NaHSe (Amm2) | HSE06 hybrid DFT | computed bandgap energy: 2.90 eV
hexagonal WC, -1.5% equibiaxial strain in (11$\bar{2}$0) | OFR2 | computed bandgap energy: 0.00 eV; vs measured: unstrained WC (P-6m2): band gap = 0 eV (a metal, no gap)
Cd$_2$ZnS$_2$Se (Imm2) | r2SCAN meta-GGA | computed bandgap energy: 1.58 eV
Ag$_2$CoSnS$_4$ (silver cobalt tin sulfide) (I$\bar{4}$2m), +1.6% (100) biaxial strain, out-of-plane dimension fixed | HISS | computed bandgap energy: 2.13 eV
ZrZn2Ga (P4/mmm) | HSE12s | computed bandgap energy: 0.00 eV
RuCuAl intermetallic (Fmmm) | r²SCAN+rVV10 | computed bandgap energy: 0.00 eV
rutile GeO$_2$, uniaxial ε_[001] = +1.6%, ε$_⊥$ = 0 | HSE06 hybrid DFT | computed bandgap energy: 3.38 eV; vs measured: unstrained GeO2 (rutile, P42/mnm): band gap = 4.68 eV
α-V$_2$O$_5$ (Pmmn), -1.5% equibiaxial strain in (100) | HLE17 | computed bandgap energy: 1.79 eV; vs measured: unstrained V2O5 (orthorhombic, Pmmn): optical gap = 2.2 eV (single crystal, optical absorption edge)
ZrRuTe (F-43m), +0.8% uniaxial strain along [111] | WC | computed bandgap energy: 1.00 eV
ZrTa$_2$Si$_2$ (zirconium tantalum silicide) (P4/mbm) | HSE06 hybrid DFT | computed bandgap energy: 0.00 eV
stannite-type CuMn$_2$InSe$_4$, -1.5% equibiaxial strain in (001) | HSE06 hybrid DFT | computed bandgap energy: 1.91 eV
ScPt$_2$Zn$_3$ intermetallic (P6/mmm), -0.5% equibiaxial strain in (0001) | HISS | computed bandgap energy: 0.00 eV
TaNb$_4$Mo intermetallic (Cmmm), uniaxial ε_[100] = +2%, ε$_⊥$ = 0 | HSE06 hybrid DFT | computed bandgap energy: 0.00 eV
SrLaNO (R3m) | DD-RSH-CAM | computed bandgap energy: 3.28 eV
LaSF (P$\bar{6}$m2) | B3PW91 | computed bandgap energy: 2.97 eV; vs measured: LaSF (P4/nmm): optical gap = 2.8 eV (at an unstated temperature)
HfTaNbC3 (I4mm) | PBEsol+DMFT | computed bandgap energy: 0.00 eV
Cu$_2$ZnSnSe$_2$S$_2$ (Cmm2) | WC | computed bandgap energy: 0.00 eV
BaSrGa$_4$ intermetallic (P6/mmm) | SCAN | computed bandgap energy: 0.00 eV
Y$_3$ZrSn$_2$ intermetallic (P$\bar{4}$m2) | HSE06 hybrid DFT | computed bandgap energy: 0.00 eV
MgLaAuGe$_2$ (magnesium lanthanum gold germanide) (I$\bar{4}$m2) | r²SCAN+SOC | computed bandgap energy: 0.00 eV
Cu$_3$AsTe$_2$Se$_2$ (C2), [001] axis strained uniaxially by +3% | r2SCAN meta-GGA | computed bandgap energy: 0.00 eV
Ru$_3$Cu$_2$Al$_5$ intermetallic (P4/mmm) | HSE06 hybrid DFT | computed bandgap energy: 0.00 eV
FrFeF6 (R-3) | DFT (PBEsol) | computed bandgap energy: 1.77 eV
Zr$_2$Pd$_4$ZnAl intermetallic (P$\bar{3}$m1) | AM05 | computed bandgap energy: 0.00 eV
TaIrSi (tantalum iridium silicide) (F$\bar{4}$3m), -0.75% equibiaxial strain in (001) | GW (G0W0@HSE06) | computed bandgap energy: 1.16 eV
Sr4N2HBr (R-3m) | DD-PBE0 | computed bandgap energy: 3.34 eV
Mn$_2$GaB$_6$ (manganese gallium boride) (R$\bar{3}$m), lattice fixed to that of Al$_2$GaB$_6$ | r²SCAN+rVV10 | computed bandgap energy: 0.00 eV
KRbGeAs$_2$ (Ima2) | HSE06 hybrid DFT | computed bandgap energy: 1.60 eV
Mg$_2$Sb$_3$As (C2) | HSE06 hybrid DFT | computed bandgap energy: 1.35 eV
cubic Hf$_3$N$_4$ | LC-ωPBE | computed bandgap energy: 6.77 eV; vs measured: band gap = 1.8 eV (cubic Th3P4 type, nearly direct; spectroscopy combined with theory, soft X-ray spectroscopy)
LiInF4 (Cmmm), on the lattice of LiGaF4 | PBEsol+SOC | computed bandgap energy: 4.75 eV
Ga$_3$PNSb (Cm) | AM05 | computed bandgap energy: 0.00 eV